| compound | symmetry | system | measured | method | remark | result |
|---|---|---|---|---|---|---|
| trirutile LiNiFeF6 | P4_2nm | - | - | r2SCAN | - | density 4.03 g/cm³; energy above competing phases -13 meV/atom; cohesive energy 4.43 eV/atom |
| SrAcMnFeO6 | F-43m | - | - | r2SCAN+U | - | energy above competing phases -26 meV/atom |
| tetragonal intermetallic NaAu4In4 | I4/m | - | - | r2SCAN | - | volume 25.8 Å³/atom |
| orthorhombic Zr3Pd2Si3 (zirconium palladium silicide) | Cmcm | - | - | PBE | - | density 6.96 g/cm³; energy above competing phases 33 meV/atom; cohesive energy 5.93 eV/atom; states at Fermi level 0.39 per eV per atom |
| trigonal Cs4Fe4O7Cl2 | P-3 | - | - | PBE | - | density 3.74 g/cm³; cohesive energy 4.32 eV/atom |
| Cs2CuAuH6 | I4/mmm | - | - | r2SCAN | - | density 4.94 g/cm³; energy above competing phases 35 meV/atom; cohesive energy 2.43 eV/atom |
| rhombohedral FeB3O6 | R-3c | - | - | r2SCAN+U | - | volume 11.0 Å³/atom |
| tetragonal Ba2CeMoO6 (barium cerium molybdenum oxide) | I4/m | - | - | r2SCAN+U | - | volume 15.4 Å³/atom |
| rhombohedral MnTcO3 (manganese technetium oxide) | R3c | transition: Néel | - | r2SCAN+U fit to orders, Monte Carlo | - | Néel temperature by the fit to orders 439 K |
| tetragonal Hf5AlTe2 (hafnium aluminum telluride) | I4/mcm | - | - | r2SCAN+rVV10 | - | volume 20.4 Å³/atom |
| orthorhombic KMoF4 (potassium molybdenum fluoride) | Cmcm | - | - | r2SCAN | - | volume 16.9 Å³/atom |
| rhombohedral lutetium oxide bromide | R-3m | - | - | r2SCAN+rVV10 | - | energy above competing phases -83 meV/atom |
| tetragonal BaIr2P2 (barium iridium phosphide) | I4/mmm | - | - | r2SCAN | - | density 9.71 g/cm³; energy above competing phases 29 meV/atom; states at Fermi level 0.50 per eV per atom |
| CoScTe | F-43m | - | - | PBE | - | density 6.92 g/cm³; energy above competing phases 24 meV/atom; cohesive energy 4.63 eV/atom |
| cubic U3SiN | Pm-3m | - | - | r2SCAN | - | density 12.66 g/cm³; energy above competing phases 242 meV/atom; cohesive energy 5.72 eV/atom; states at Fermi level 0.90 per eV per atom |
| orthorhombic (N3S4)(NO3) | Fmm2 | - | (N3S4)(NO3) (P21/c): volume 16.30 Å³/atom (diffraction) | r2SCAN+D4 | - | volume 16.9 Å³/atom |
| monoclinic PbCuF4 (lead copper fluoride) | C2/c | - | - | r2SCAN+rVV10 | - | formation energy -2.23 eV/atom |
| orthorhombic Al3AsP2 | Cmc2_1 | - | - | G0W0 with the Wannier-Mott model (from r2SCAN) | - | energy of the lowest direct exciton by G0W0 and the Bethe-Salpeter equation 3.18 eV |
| tetragonal Li3Mn2NiAs3 (lithium manganese nickel arsenide) | P4/nmm | - | - | PBE | - | magnetisation μ0M in PBE 0.00 T |
| cubic Sr2NiWO6 | Fm-3m | - | - | r2SCAN+U | - | net magnetic moment 0.00 μB/atom |
| monoclinic Fe2HfBr10 (iron hafnium bromide) | C2/m | element: Fe | - | PBEsol+U+V (U and V by linear response) | - | largest moment of an atom by PBEsol+U+V 3.93 μB |
| BaFeO3 | R3m | - | BaFeO3 (perovskite type): density 6.303 g/cm³ (X-ray cell volume) | r2SCAN | - | density 6.19 g/cm³; energy above competing phases 15 meV/atom; cohesive energy 5.29 eV/atom |
| Y3RhTe4 | Cc | - | - | r2SCAN+rVV10 | - | density 6.92 g/cm³; energy above competing phases 40 meV/atom; cohesive energy 5.09 eV/atom |
| orthorhombic NpNiSi2 (neptunium nickel silicide) | Cmcm | - | - | r2SCAN | - | formation energy -0.76 eV/atom |
| monoclinic Ba2Lu3F13 (barium lutetium fluoride) | C2/m | - | - | PBE | - | density 6.48 g/cm³; cohesive energy 5.67 eV/atom |
| FeIrCl6 | Fdd2 | - | - | r2SCAN+U+rVV10 | - | density 4.26 g/cm³ |
| tetragonal SrIrSi2As | I4mm | - | - | r2SCAN | - | volume 19.0 Å³/atom |
| triclinic YCuW2O8 (yttrium copper tungsten oxide) | P-1 | - | - | HSE06 | - | calculated band gap 2.58 eV |
| SmBO3 | Pnma | - | - | PBE | 4f moments left out | net magnetic moment 0.00 μB/atom |
| orthorhombic BaTb2O4 (barium terbium oxide) | Pnma | - | - | r2SCAN+rVV10 | - | volume 15.6 Å³/atom |
| monoclinic copper(II) uranate | P2_1/c | - | - | r2SCAN | - | density 7.72 g/cm³; energy above competing phases 6 meV/atom; cohesive energy 5.86 eV/atom |
| monoclinic AcThPS3 | P2_1/m | - | - | HSE06 | - | calculated band gap 0.71 eV |